Formula & Symmetry & System & measured & Theory & Remark & Result \\
\hline
hcp Hf & P6$_{3}$/mmc, #194 & - & - & rMS-RPBEl & - & density of states within about 0.2 eV of the Fermi level 0.762 states/eV per atom; mean Fermi velocity 4.166 10⁵ m/s; Drude plasma energy (mean over directions) 4.285 eV; Drude plasma energy (in the basal plane) 4.212 eV; Drude plasma energy (along c) 4.429 eV; resistivity times mean free path, ρλ (mean over directions) 13.63 10⁻¹⁶ Ω m² \\
Ga$_{2}$BaGe$_{2}$ & I4/mmm, #139 & fixed BaSn$_{2}$Ge$_{2}$ cell & - & DFT-HSE06 & - & calculated band gap 0.0 eV \\
ScRhCu4 & F-43m & on the lattice of TiRhCu4 & - & SCAN & - & density of states within about 0.2 eV of the Fermi level 0.618 states/eV per atom \\
Ga$_{4}$PSb$_{3}$ & Cm, #8 & -2.4% (001) biaxial strain & - & DFT (LDA) & - & density of states within about 0.2 eV of the Fermi level 0.034 states/eV per atom \\
Cu$_{2}$MgPd$_{3}$ & P$\bar{3}$m1, #164 & - & - & DFT-PBEsol & - & formation energy -0.2 eV/atom \\
Fe$_{2}$MnTi$_{3}$ & P4/mmm, #123 & - & - & r2SCAN+SOC & - & net magnetic moment 0.1 μB/atom \\
Cs3KBeBi2 & R3m & - & - & HLE16 & - & hole mass (harmonic mean over directions) 2.649 m_e \\
Pb$_{2}$Sn$_{3}$Si$_{3}$ & P3m1, #156 & +1% (10$\bar{1}$0) biaxial strain & - & PET-MAD-S 1.6+D3(BJ) (machine-learned potential) & without LO-TO splitting & highest zone-center phonon frequency 326 cm-1 \\
Li2SnGeSe3S & Cm & +1.6% biaxial strain in the (100) plane, other dimensions held & - & DFT-r2SCAN & - & calculated band gap 1.8 eV \\
B$_{4}$P$_{2}$AsSb & Pmm2, #25 & - & - & DFT-r2SCAN & - & hole mass (harmonic mean over directions) 0.254 m_e \\
Hf2N2S & P-3m1 & - & - & DFT-PBEsol & - & elastic constant C33 281.5 GPa; elastic constant C44 103.4 GPa; Poisson's ratio (Hill average) 0.290; longitudinal speed of sound in a polycrystal 5.474 km/s; transverse speed of sound in a polycrystal 2.976 km/s; elastic Debye temperature 411.3 K \\
Ga$_{2}$Cr$_{5}$Hf & P$\bar{4}$m2, #115 & - & - & DFT-r2SCAN & without LO-TO splitting & highest zone-center phonon frequency 352 cm-1 \\
NbNi3 & Pmmn & - & volume 12.44 Å³/atom (diffraction) & r2SCAN+rVV10 & - & volume 12 Å³/atom \\
sulvanite NbCu$_{3}$S$_{4}$ & P$\bar{4}$3m, #215 & - & - & DFT-r2SCAN & - & formation energy -0.7 eV/atom \\
YAgSi & P-6m2 & - & - & DFT-r2SCAN & - & volume 21 Å³/atom \\
OsLaSi$_{3}$ & Fmm2, #42 & - & - & DFT-r2SCAN & - & volume 18 Å³/atom \\
ZnMg$_{4}$O$_{5}$ & I4/m, #87 & - & - & WC & doubtful: it includes the strain energy of another functional's geometry & formation energy -2.5 eV/atom \\
AgZn$_{5}$Au$_{2}$La$_{4}$ & Fmm2, #42 & - & - & r2SCAN+SOC & - & density of states within about 0.4 eV of the Fermi level 0.752 states/eV per atom \\
CuLi$_{4}$NBrCl & Imm2, #44 & - & - & PET-OMat-S (machine-learned potential) & - & volume 17 Å³/atom \\
LiNaH$_{4}$O$_{2}$BrI & Pm, #6 & at 2 GPa & - & DFT-PBEsol & without LO-TO splitting & highest zone-center phonon frequency 3339 cm-1 \\
Ga3AlP2Sb2 & R3m & -2.4% uniaxial strain along [11-20] & - & CAM-B3LYP+SOC & - & volume 24 Å³/atom \\
KHCl$_{2}$ & I4/mcm, #140 & - & - & DFT-PBEsol & - & static dielectric constant 8 \\
ZnHgCdSe$_{3}$ & Pmm2, #25 & fixed CdHgZnS$_{3}$ cell & - & PBEsol0 & - & calculated smallest direct gap 1.846 eV \\
GaAuTi & F$\bar{4}$3m, #216 & -3.6% (001) biaxial strain & - & DFT-r2SCAN & - & volume 18 Å³/atom \\